SevenNet-0 (machine-learned potential) gives NaLiSeO4 [I-4] a c44 of 13.91 GPa, a Voigt-Reuss-Hill Poisson ratio ν_VRH of 0.340, a longitudinal sound speed in the polycrystalline material of 4.175 km s⁻¹, an aggregate shear-wave velocity VS of 2.057 km s⁻¹ and a θD from elastic constants of 275.3 K.
GGA-PBEsol predicts that Ti3Au5 [P4/mmm] has a c44 of 73.47 GPa and a largest atomic spin magnetic moment of 0.323 μ_B.
MACE-MPA-0 (machine-learned potential) gives IrIn2O6 [P42/mnm] a c44 of 51.31 GPa and a Voigt-Reuss-Hill Poisson ratio ν_VRH of 0.346.
MACE-MPA-0 (machine-learned potential) predicts that ordered Fe3Ga0.5Al0.5 [P4/mmm] has a c44 of 106.7 GPa and a Voigt-Reuss-Hill Poisson ratio ν_VRH of 0.363.
PET-OMAD-S (machine-learned potential) gives ScTi4Ir5 [P4/mmm] a c44 of 81.55 GPa, a Voigt-Reuss-Hill Poisson ratio ν_VRH of 0.329, a longitudinal sound speed in the polycrystalline material of 4.859 km s⁻¹, an aggregate shear-wave velocity VS of 2.456 km s⁻¹ and a θD from elastic constants of 332.8 K.
EAM (force field) gives Ag7Cu [P4/mmm] a c44 of 49.31 GPa, a Voigt-Reuss-Hill Poisson ratio ν_VRH of 0.365, a longitudinal sound speed in the polycrystalline material of 3.863 km s⁻¹, an aggregate shear-wave velocity VS of 1.779 km s⁻¹ and a θD from elastic constants of 234.7 K.
PET-MAD-S 1.6 (machine-learned potential) predicts that KMg2Cd2As3 [R-3m] has a c44 of 23.04 GPa, a Voigt-Reuss-Hill Poisson ratio ν_VRH of 0.228, a longitudinal sound speed in the polycrystalline material of 4.140 km s⁻¹, an aggregate shear-wave velocity VS of 2.458 km s⁻¹ and a θD from elastic constants of 275.5 K.
SevenNet-l3i5 (machine-learned potential) predicts that CrAl4 [I4/m] (remark: doubtful: it relaxed to a cell whose proportions differ from the given one's by over 8%) has a c44 of 39.14 GPa, a Voigt-Reuss-Hill Poisson ratio ν_VRH of 0.360, a longitudinal sound speed in the polycrystalline material of 6.715 km s⁻¹, an aggregate shear-wave velocity VS of 3.139 km s⁻¹ and a θD from elastic constants of 429.0 K.
PET-MAD-S 1.6 (machine-learned potential) gives Ta2MoSi2C5 [P3m1] a c44 of 66.55 GPa and a Voigt-Reuss-Hill Poisson ratio ν_VRH of 0.316.
PET-MAD-S 1.6 (machine-learned potential) predicts that CaTaIr [P4/nmm] has a c44 of 23.20 GPa, a Voigt-Reuss-Hill Poisson ratio ν_VRH of 0.318, a longitudinal sound speed in the polycrystalline material of 3.638 km s⁻¹, an aggregate shear-wave velocity VS of 1.878 km s⁻¹ and a θD from elastic constants of 218.2 K.
Measurements on YCuAs2 (P4/nmm) find a Debye temperature of 265 K (polycrystal, calorimetric, heat-pulse calorimetry). SevenNet-l3i5 (machine-learned potential) gives YCuAs2 [I4/mmm] a c44 of 39.15 GPa, a Voigt-Reuss-Hill Poisson ratio ν_VRH of 0.314, a longitudinal sound speed in the polycrystalline material of 4.766 km s⁻¹, an aggregate shear-wave velocity VS of 2.481 km s⁻¹ and a θD from elastic constants of 310.1 K.
SevenNet-0 (machine-learned potential) gives BaAu2GaGe [I-4m2] a c44 of 18.08 GPa and a Voigt-Reuss-Hill Poisson ratio ν_VRH of 0.390.
PET-MAD-S 1.6 (machine-learned potential) predicts that InGa4AlAs5N [P3] has a c44 of 35.64 GPa, a highest Γ-point phonon frequency of the simulation cell of 601.3 cm-1, an excess enthalpy over a mechanical mixture of P3 InGa4AlN6 and P3 InGa4AlAs6 of 102.1 meV/atom, a Voigt-Reuss-Hill Poisson ratio ν_VRH of 0.258, an empirical Vickers hardness estimate of 6.434 GPa and a longitudinal sound speed in the polycrystalline material of 4.967 km s⁻¹.
In experiments on CuAlTe2 (chalcopyrite, I-42d), the Debye temperature is 303 K. PET-OMat-S (machine-learned potential) predicts that CuAlTe2 [P3m1] has a c44 of 15.75 GPa, a Voigt-Reuss-Hill Poisson ratio ν_VRH of 0.321, a longitudinal sound speed in the polycrystalline material of 3.752 km s⁻¹, an aggregate shear-wave velocity VS of 1.927 km s⁻¹ and a θD from elastic constants of 211.1 K.
PET-OMat-S (machine-learned potential) predicts that Mn4Fe4Co [I4/mmm] has a c44 of 118.1 GPa, a highest Γ-point phonon frequency of the simulation cell of 276.4 cm-1, a Voigt-Reuss-Hill Poisson ratio ν_VRH of 0.293, a longitudinal sound speed in the polycrystalline material of 5.825 km s⁻¹, an aggregate shear-wave velocity VS of 3.149 km s⁻¹ and a θD from elastic constants of 467.0 K.
PET-OMat-S (machine-learned potential) gives Ta3TiC2Sn2 [P3m1] a c44 of 92.23 GPa, a Voigt-Reuss-Hill Poisson ratio ν_VRH of 0.283, a longitudinal sound speed in the polycrystalline material of 4.810 km s⁻¹, an aggregate shear-wave velocity VS of 2.647 km s⁻¹ and a θD from elastic constants of 351.6 K.